Computed values

Crystal & Symmetry & Method & Volume [Å³ per atom] & experiment \\
\hline
Bi2InMgMn4Pd8 & C2/m & DFT-r2SCAN & 16.8 & - \\
delafossite silver indium oxide & R-3m & DFT-PBEsol & 14.6 & volume = 14.63 Å³/atom (diffraction) \\
InPd4Sc2Y & R-3m & MACE-MPA-0 (machine-learned potential) & 19.0 & - \\
Ag2S5Sr2Zr & C2/m & optB88-vdW & 22.9 & - \\
ordered MoS0.5Se1.5 & Pmn21 & rVV10 & 20.6 & - \\
Ag2BaGaGe & P4/nmm & DFT-PBEsol & 22.3 & - \\
Ag8Cu & C2/m & DFT-r2SCAN & 16.7 & - \\
Al2MgPdPt2Zr3 & Amm2 & r2SCAN+SOC & 18.1 & - \\
SnNi2Se3 & P-3m1 & DFT-HSE06 & 19.2 & - \\
Cu3Pd2Y2 & C2/m & PET-OMat-S (machine-learned potential) & 17.8 & - \\
Bi2Cs2CuK3 & R3m & DFT-r2SCAN & 40.7 & - \\
H2ILa & P-3m1 & HSE06+D3 & 20.9 & - \\
WC-type niobium(III) nitride & P-6m2 & SevenNet-0 (machine-learned potential) & 11.1 & volume = 10.44 Å³/atom (diffraction) \\
AuCl2K & C2/m & GAM & 37.9 & - \\
Ga2Mg4N & I41/amd & DFT-r2SCAN & 16.1 & - \\
BrCl3Cs2Mg & Immm & revPBE0 & 35.4 & - \\